Simulation summary

## Mo-Ni-Pt compound MoNi₂Pt (Pnma)
DFT-r2SCAN results
states at Fermi level with spin-orbit coupling: 0.75 per eV per atom

## YMnCoSi2 (I-4m2)
DFT-r2SCAN results
plasma frequency: 3.20 eV
rms Fermi velocity: 3.35 ×10⁵ m/s
resistivity times mean free path: 19.3 ×10⁻¹⁶ Ω m²
lowest plasma frequency: 2.83 eV
highest plasma frequency: 3.82 eV
resistivity times mean free path along best axis: 15.2 ×10⁻¹⁶ Ω m²

## lanthanum copper manganese selenide (LaCuMnSe₃) (P2₁/m)
DFT-HSE06 results
calculated band gap: 1.54 eV

## La-Ru-Sn compound LaRuSn₂ (Cmcm)
DFT-r2SCAN results
plasma frequency: 4.04 eV
rms Fermi velocity: 4.59 ×10⁵ m/s
resistivity times mean free path: 14.8 ×10⁻¹⁶ Ω m²
lowest plasma frequency: 2.66 eV
highest plasma frequency: 4.71 eV
resistivity times mean free path along best axis: 11.2 ×10⁻¹⁶ Ω m²

## MgFe2O4 (Imma)
r²SCAN+U results
electron mass (along a): 1.1 m_e
electron mass (along b): 3.2 m_e
electron mass (along c): 17 m_e

## Mn8O10Cl3 (P1)
r²SCAN+U results
volume: 13.5 Å³/atom
experiment: Mn8O10Cl3 (I4/mmm): volume 13.38 Å³/atom (diffraction)

## MgAtBr (C2/m)
r²SCAN+rVV10 results
mean Bader basin volume (Mg): 6.4 Å³
mean Bader basin volume (At): 51.9 Å³
mean Bader basin volume (Br): 38.2 Å³

## palladium tin antimonide (Pd₅SnSb) (P4/mmm)
DFT-r2SCAN results
remark: metallic, and in good metals electrons carry most of the heat
bulk over shear modulus: 3.81
longitudinal sound speed: 4.38 km/s
transverse sound speed: 1.93 km/s
mean sound speed: 2.18 km/s
Debye temperature: 251 K
minimum lattice thermal conductivity: 0.68 W/(m K)

## Ti-Ni-Sn compound Ti₂Ni₂Sn (P4₂/mnm)
DFT-r2SCAN results
reflectance (450 nm): 55 %
reflectance (550 nm): 58 %
reflectance (633 nm): 59 %
reflectance (650 nm): 61 %

## molybdenum manganese gallium carbide (MoMn₃Ga₂C₂) (P3m1)
DFT-r2SCAN results
plasma frequency: 2.32 eV
rms Fermi velocity: 2.30 ×10⁵ m/s
resistivity times mean free path: 25.9 ×10⁻¹⁶ Ω m²
lowest plasma frequency: 1.22 eV
highest plasma frequency: 2.70 eV
resistivity times mean free path along best axis: 19.9 ×10⁻¹⁶ Ω m²

## Pd4PtSn (Cmmm)
DFT-r2SCAN results
nearest neighbours (Pd–Pd): 2.78 Å
nearest neighbours (Pd–Pt): 2.78 Å
nearest neighbours (Pd–Sn): 2.78 Å

## Zr-Pt-Au compound ZrPt₂Au (I-4m2)
DFT-r2SCAN results
volume: 16.9 Å³/atom

## cesium thorium selenide (CsThSe₂) (P6₃/mmc)
r²SCAN+rVV10 results
states at Fermi level with spin-orbit coupling: 0.67 per eV per atom

## calcium indium ruthenium oxide (Ca₂InRuO₆) (C2/m)
DFT-r2SCAN results
electron density of states mass: 1.5 m_e
effective density of conduction states at 300 K: 4.4e+19 per cm³
distance to the next conduction band of its spin: 0.22 eV
hole mass: 2.1 m_e
hole density of states mass: 2.1 m_e
effective density of valence states at 300 K: 7.6e+19 per cm³

## Ba5Ga2As (I4/mcm)
DFT-r2SCAN results
net moment: 0.28 μB/atom

## Fe-Ni-Al compound FeNi₃Al (C2/m)
DFT-r2SCAN results
plasma frequency: 4.48 eV
rms Fermi velocity: 3.29 ×10⁵ m/s
resistivity times mean free path: 11.2 ×10⁻¹⁶ Ω m²
lowest plasma frequency: 3.96 eV
highest plasma frequency: 4.80 eV
resistivity times mean free path along best axis: 8.95 ×10⁻¹⁶ Ω m²